Calculated properties

SnPbSi14 (P-42m) by GFN1-xTB (tight binding) -> mean atomic volume 23.5 Å3/atom
Hg2Zn2S3Se (P3m1) by r²SCAN -> mean atomic volume 23.6 Å3/atom
InAlPAs (Pmm2), ε_biax = -1.5% in the (001) plane by PBE -> mean atomic volume 24.4 Å3/atom
InSbSe3 (R3m) by MACE-MPA-0+D3(BJ) (machine-learned potential) -> mean atomic volume 25.5 Å3/atom
MgPbZn4S6 (R3m) by LDA -> mean atomic volume 21.0 Å3/atom
NbMoAl4 (F222), 10 GPa by PBE -> mean atomic volume 15.1 Å3/atom
In5ScN6 (Cm) by PBEsol -> mean atomic volume 15.2 Å3/atom
HfNb2N3 (P4/mmm) by PET-OMAD-S (machine-learned potential) -> mean atomic volume 10.8 Å3/atom
WMo3S8 (Pmm2), ε_biax = +0.8% in the (001) plane by GFN1-xTB (tight binding) (remark: doubtful: it relaxed to a cell whose proportions differ from the given one's by over 8%) -> mean atomic volume 17.8 Å3/atom
α-SnSe (Pnma) by r²SCAN+rVV10 -> mean atomic volume 27.3 Å3/atom [experiment: SnSe (Fm-3m): volume = 27.27 Å³/atom (diffraction)]
BaZrAl8 (C2/m) by r²SCAN -> mean atomic volume 20.7 Å3/atom
zincblende InSb (F-43m) by TPSS -> mean atomic volume 36.0 Å3/atom [experiment: volume = 33.85 Å³/atom (diffraction)]
Ge2Bi2SeSTe3 (Cm) by PBEsol -> mean atomic volume 29.0 Å3/atom
Sr2SnPbO6 (P4/mmm), 2 GPa by r²SCAN -> mean atomic volume 14.1 Å3/atom
SnSi11 (Cm), 4 GPa by GFN1-xTB (tight binding) -> mean atomic volume 23.5 Å3/atom
Mg5SSe4 (R3m) by PBEsol -> mean atomic volume 25.4 Å3/atom